YTaSi2 (Pmc21), (010) surface, 15.9 Å film by r²SCAN (remark: doubtful: it includes the strain energy of another functional's geometry) => surface energy 1.56 J/m2
Pb3ICl5, nanosheet by PBEsol => mean distance to the nearest neighbour 2.923 Å, height between the outermost atoms 3.446 Å, lattice constant a 7.503 Å, mean distance from I to its 3 nearest neighbours 3.216 Å, mean distance from Cl to its 3 nearest neighbours 2.894 Å
HfVS4 (P2/m, no. 10) by PBEsol (remark: doubtful: it includes the strain energy of another functional's geometry) => formation energy -1.22 eV/atom
ordered HfNCl0.5Br0.5 (R3m, no. 160) by MACE-MPA-0+D3(BJ) (machine-learned potential) => lowest optical phonon at the zone centre (negative if imaginary) 87.16 cm⁻¹
Nb2MoReS8 (Pmm2, no. 25) by GFN1-xTB (tight binding) (remark: doubtful: it relaxed to a cell whose proportions differ from the given one's by over 8%) => volume 16.7 Å³/atom
Hf2TaWC3 (R3m, no. 160), Nb_{Ta} center, substitution level 1/4 by PET-OMat-S (machine-learned potential) => substitution energy 0.32 eV
ordered Hf0.5Ti0.5O2 (I-4m2, no. 119) by GLLB-SC (remark: doubtful) => mean electron effective mass 1.08 m_e
Mn2Fe3, (100) thin film, parent-cubic {211} orientation, thickness of about 10 Å, with replacement of the outermost manganese by cobalt by LDA (remark: doubtful: the cells may be in different spin or electronic states, so their differences needn't come from the stated change) => mean distance to the nearest neighbour 2.343 Å, height between the outermost atoms 9.483 Å, distance from a replaced site to the nearest atom of the rest of the film 2.311 Å
face-centered cubic Ni(001) surface, 15.6 Å thick film by PBEsol => net magnetic moment 0.67 μB/atom
WCr2P3 (P-6m2, no. 187) by PBE => calculated band gap 0.00 eV
wurtzite ZnO (P63mc, no. 186) by WC => calculated smallest direct gap 0.663 eV; vs lab value: band gap = 3.35 eV (300 K)
SnSi5C6 (Cm) by LDA (remark: doubtful: it includes the strain energy of another functional's geometry) => formation energy -0.04 eV/atom
defect chalcopyrite ZnIn2Se4, Se_{i} (q = 0) center, 35-atom host supercell, chemical potentials taken from the elemental phases by LDA (remark: doubtful: it includes the strain energy of another functional's geometry) => formation energy 1.53 eV
HfZr4C2N3 (Cm), P substituting for C (next to 2 Hf and 4 Zr), 1 in 6 by PBE => lattice constant a 10.96 Å, lattice constant b 3.309 Å, lattice constant c 8.103 Å, mean distance from the doped site to its 6 nearest neighbours 2.473 Å, change in volume per atom 2.877 %
In3Ga2AlP6(100) surface (C2, no. 5), 6.0 Å thick film by PBE (remark: doubtful: it includes the strain energy of another functional's geometry) => surface energy 0.71 J/m2
rock-salt PbTe by LDA => volume 32.2 Å³/atom; vs lab value: volume = 33.60 Å³/atom (diffraction)